Calculated properties

At the DFT-LDA level, Ca$_3$GeN (Pm$\bar{3}$m) shows a DOS near E$_F$ (about ±0.4 eV) of 0.684 states/eV per atom, a G$_{Hill}$ of 44.14 GPa, a Young's modulus (Voigt–Reuss–Hill average) of 108.4 GPa, a single-crystal elastic constant C11 of 122.7 GPa, a single-crystal elastic constant C12 of 38.40 GPa and a single-crystal elastic constant C44 of 45.51 GPa.

According to GGA-PBEsol, Fe$_3$Y (R$\bar{3}$m) has a DOS near E$_F$ (about ±0.4 eV) of 1.036 states/eV per atom, a spin polarisation in the vicinity of the Fermi level of -15.04 % and a maximum spin magnetic moment on a single atom of 2.207 Bohr magnetons. Experiment gives it an ordered moment of 1.77 μB (polycrystal, for Fe, 2 K, mean over Fe sites).

According to GGA-PBE, AlCuRu$_2$ (Pmn2$_1$) has a DOS near E$_F$ (about ±0.4 eV) of 0.993 states/eV per atom.

At the SCAN level, the W$_{\mathrm{Zr}}$ defect (site 2 of 2) in Zr$_3$HfN$_4$ (R$\bar{3}$m) (sublattice concentration 1/12) shows a DOS near E$_F$ (about ±0.4 eV) of 0.303 states/eV per atom.

According to vdW-DF2, the Pt$_{\mathrm{Co}}$ defect (site 1 of 2) in Co$_6$WTa (P$\bar{6}$m2) (x_Pt = 5.56%) has a DOS near E$_F$ (about ±0.4 eV) of 0.782 states/eV per atom, a spin polarisation in the vicinity of the Fermi level of -10.34 %, a net spin magnetic moment per cell of 6.035 Bohr magnetons and a maximum spin magnetic moment on a single atom of 0.459 Bohr magnetons.

According to r2SCAN+SOC, Os$_3$LuB$_2$ (P6/mmm) has a DOS near E$_F$ (about ±0.4 eV) of 0.543 states/eV per atom.

At the LAK level, Ti$_2$P (P31m) (remark: doubtful) shows a DOS near E$_F$ (about ±0.4 eV) of 0.665 states/eV per atom.

At the GGA-PBE level, the neutral Mo$_{\mathrm{W}}$ defect in MoWTaN$_3$ (P3m1) (cell size N$_{atoms}$ = 24) shows a DOS near E$_F$ (about ±0.4 eV) of 0.468 states/eV per atom.

At the DFT-LDA level, L1₂-ordered Pd$_3$Ag shows a DOS near E$_F$ (about ±0.4 eV) of 0.940 states/eV per atom.

At the GGA-PBE level, As substituting for Se (next to 2 Nb and 1 W) in a sheet of NbWS2Se2 (under +1.6% of biaxial strain in its plane, 8.33% As) shows a DOS near E$_F$ (about ±0.4 eV) of 0.465 states/eV per atom.

According to RPBE, the Ta$_{\mathrm{Mo}}$ defect in Mo$_3$WZrHf (R3m) (sublattice concentration 1/12) has a DOS near E$_F$ (about ±0.4 eV) of 0.569 states/eV per atom.

According to LAK, a neutral H interstitial in TaMoSSe3 (P3m1) (24-atom cell) has a DOS near E$_F$ (about ±0.4 eV) of 0.236 states/eV per atom.

According to GGA-PBEsol, IrMnGe$_2$ (P6/mmm) has a DOS near E$_F$ (about ±0.4 eV) of 0.516 states/eV per atom, a spin polarisation in the vicinity of the Fermi level of -12.55 % and a maximum spin magnetic moment on a single atom of 1.830 Bohr magnetons.

According to rev-vdW-DF2, the P$_{\mathrm{Se}}$ defect in MoTaSe$_2$Te$_2$ (P$\bar{6}$m2) (x_P = 25%) (remark: doubtful: the cells may differ in a second way, such as a distortion that only some of them made, so their differences needn't come from the stated change) has a DOS near E$_F$ (about ±0.4 eV) of 0.521 states/eV per atom.

At the r²SCAN level, Ni (Fm$\bar{3}$m) shows a DOS near E$_F$ (about ±0.4 eV) of 1.195 states/eV per atom, a spin polarisation in the vicinity of the Fermi level of -74.14 % and a maximum spin magnetic moment on a single atom of 0.770 Bohr magnetons. In experiments on it, the ordered moment is 0.6 μB (for Ni, reduced to saturation at 0 K).

According to r²SCAN, the Pt$_{\mathrm{Co}}$ defect in Co (Fm$\bar{3}$m) (sublattice concentration 1/27) has a DOS near E$_F$ (about ±0.4 eV) of 0.779 states/eV per atom, a spin polarisation in the vicinity of the Fermi level of -65.27 %, a net spin magnetic moment per cell of 48.81 Bohr magnetons and a maximum spin magnetic moment on a single atom of 1.922 Bohr magnetons.

According to GGA-PBEsol, Sr substituting for K in KBi2 (I41/amd) (under +3.6% of biaxial strain in the (001) plane, 6.25% Sr) (remark: doubtful) has a DOS near E$_F$ (about ±0.4 eV) of 0.330 states/eV per atom.

At the DFT-LDA level, GeSi$_3$C$_3$Sn (P3m1) shows a DOS near E$_F$ (about ±0.4 eV) of 0.153 states/eV per atom.

At the GGA-PBEsol level, the neutral N$_{\mathrm{i}}$ defect in hcp Cu (+2% biaxial strain in the (0001) plane, 36-atom supercell) shows a DOS near E$_F$ (about ±0.4 eV) of 0.291 states/eV per atom.

According to DFT-LDA, Si$_3$C (P3m1) has a DOS near E$_F$ (about ±0.4 eV) of 0.209 states/eV per atom.

At the r²SCAN level, the O$_{\mathrm{N}}$ defect (next to 1 Hf, 1 Ti and 4 Zr) in Ti$_2$Zr$_2$HfN$_5$ (Cm) (sublattice concentration 1/15) shows a DOS near E$_F$ (about ±0.4 eV) of 0.367 states/eV per atom.

According to WC, the neutral Mn$_{\mathrm{Ta}}$ defect (site 2 of 2) in MnTa$_4$S$_8$ (P6$_3$/mmc) (cell size N$_{atoms}$ = 26) has a DOS near E$_F$ (about ±0.4 eV) of 0.273 states/eV per atom, a spin polarisation in the vicinity of the Fermi level of 31.93 %, a net spin magnetic moment per cell of 8.957 Bohr magnetons and a maximum spin magnetic moment on a single atom of 3.936 Bohr magnetons.

According to r²SCAN, InGaAl2Sb4 (P222) has a DOS near E$_F$ (about ±0.4 eV) of 0.350 states/eV per atom.

At the GGA-PBEsol level, the Zr$_{\mathrm{Ti}}$ defect (next to 4 C and 2 N) in Ti$_4$C$_3$N (Pm$\bar{3}$m) (sublattice concentration 1/16) shows a DOS near E$_F$ (about ±0.4 eV) of 0.240 states/eV per atom.

According to AM05, Zn substituting for Ga in PtGa2 (I4/mmm) (under -0.8% of biaxial strain in the (001) plane, 25% Zn) has a DOS near E$_F$ (about ±0.4 eV) of 0.356 states/eV per atom.

According to DFT-LDA, L12 Ni$_3$Fe has a DOS near E$_F$ (about ±0.4 eV) of 0.961 states/eV per atom, a spin polarisation in the vicinity of the Fermi level of -53.49 % and a maximum spin magnetic moment on a single atom of 2.748 Bohr magnetons. As measured, it has an ordered moment of 2.99 μB (Cu3Au type, for Fe, ordered state).

According to GGA-PBE, AlCuNi (P3m1) has a DOS near E$_F$ (about ±0.4 eV) of 0.596 states/eV per atom.

At the DFT-LDA level, the B$_{\mathrm{C}}$ defect in siderite (FeCO$_3$) (x_B = 12.5%) shows a DOS near E$_F$ (about ±0.4 eV) of 0.687 states/eV per atom, a spin polarisation in the vicinity of the Fermi level of -99.88 %, a net spin magnetic moment per cell of 33 Bohr magnetons and a maximum spin magnetic moment on a single atom of 3.687 Bohr magnetons.

According to GGA-PBE, the neutral H$_{\mathrm{i}}$ defect in MoTaN$_2$ (P3m1) (cell size N$_{atoms}$ = 32) has a DOS near E$_F$ (about ±0.4 eV) of 0.311 states/eV per atom.

According to revPBE, Ge substituting for As (8-fold site) in Zn4ZrP2As2 (P4/mmm) (25% Ge) has a DOS near E$_F$ (about ±0.4 eV) of 0.215 states/eV per atom.

According to WC, the neutral V$_{\mathrm{Hf}}$ defect (next to 6 N) in Hf$_3$CN$_2$ (P$\bar{3}$m1) (cell size N$_{atoms}$ = 24) has a DOS near E$_F$ (about ±0.4 eV) of 0.169 states/eV per atom.

At the GGA-PBEsol level, Cd$_4$YSbS$_4$ (P4/mmm) shows a DOS near E$_F$ (about ±0.4 eV) of 0.204 states/eV per atom.